First-principles data

Ti₂ZrHfO₈ in P2 by PBEsol => E_f -3.4 eV/atom
MoW in Cmmm by PW91 (remark: doubtful: it includes the strain energy of another functional's geometry) => ΔE relative to Cmme 2.04 meV/atom
RuNiAl2 in P4/mmm, -0.5% uniaxial strain along [100] by WC => cell volume per atom 13 Å³ per atom
Al3NO3 in R-3m, +2% uniaxial strain along [0001], other dimensions held by AM05 => calculated minimum direct energy gap 4.028 eV
BAlAsSb in P3m1 by rSCAN => electronic density of states near the Fermi level (within about 0.2 eV) 0.181 states/eV per atom, mean Fermi speed 4.571 10⁵ m/s
Al₃InP₂Sb₂ in R3m by LAK => electron effective mass 0.20 m₀
WTiO₅ in Amm2 by LAK (remark: doubtful: it includes the strain energy of another functional's geometry) => E_f -2.7 eV/atom
InGa₂PSb₂ in P3m1, same cell size and shape as Ga₂InAsSb₂ by revPBE => electronic density of states near the Fermi level (within about 0.2 eV) 0.101 states/eV per atom
MgScGaC2 in P-4m2 by PBEsol => a 3.774 Å, lattice parameter c 5.043 Å, crystal density 3.768 g/cm3, nearest-neighbor distance averaged over all atoms 2.246 Å
Hf₂CN in R3̄m, -0.5% (0001) biaxial strain by PBEsol => cell volume per atom 12 Å³ per atom
aluminium phosphide in P6₃/mmc by PBE => cell volume per atom 20 Å³ per atom
MgSO4 in Cmcm, +2.4% uniaxial strain along [010] by SCAN => calculated band gap 6.3 eV
NbTaK₂O₆ in P4/mmm, at 2 GPa by PBEsol => cell volume per atom 13 Å³ per atom
BiSbTe₂ in P3m1, (0001)-plane biaxial strain: -3.6%, cell clamped out of plane by PBE+D3(BJ) => frequency of the lowest Γ-point optical mode (negative values denote imaginary frequencies) 26.21 1/cm
InGaAlN3 in P3m1 by PBEsol => electron effective mass 0.13 m₀
NbHf₃ in Pmm2, same cell size and shape as Hf₃Zr by PBEsol => nearest-neighbor distance averaged over all atoms 3.073 Å, mean distance d_avg of the 12 nearest atoms from the Nb site 3.131 Å
GaScMgO₄ in R3m, -1.5% (0001) biaxial strain by mBJ => harmonic mean of the directional hole effective masses 1.688 m₀
FeB-type hafnium monosilicide in Pnma by PET-MAD-S 1.6 (machine-learned potential) => E_f -0.9 eV/atom; vs measured: formation enthalpy = -34 kcal/mol (298 K, listed as formation energy)
Ga₅InY₂ in I4/mmm by PBE => cell volume per atom 21 Å³ per atom
CrTaO4 in Cmmm, -3% biaxial strain in the (001) plane by PBE => calculated band gap 0.0 eV; vs measured: unstrained CrTaO4 (alloy, P42/mnm): band gap = 2.82 eV (UV-vis diffuse reflectance)
NiIrRuSi₆ in Imm2 by MACE-MPA-0 (machine-learned potential) => E_f -0.4 eV/atom
ferruccite (NaBF4) in Cmcm, +1.2% shear strain between [010] and [001] by HSE06@PBE => calculated band gap 10.3 eV
Ag₃TlO₂ in R3̄m, at 7.5 GPa by PBEsol => electronic density of states near the Fermi level (within about 0.2 eV) 0.057 states/eV per atom
NiCuAl in P3m1 by WC => cell volume per atom 12 Å³ per atom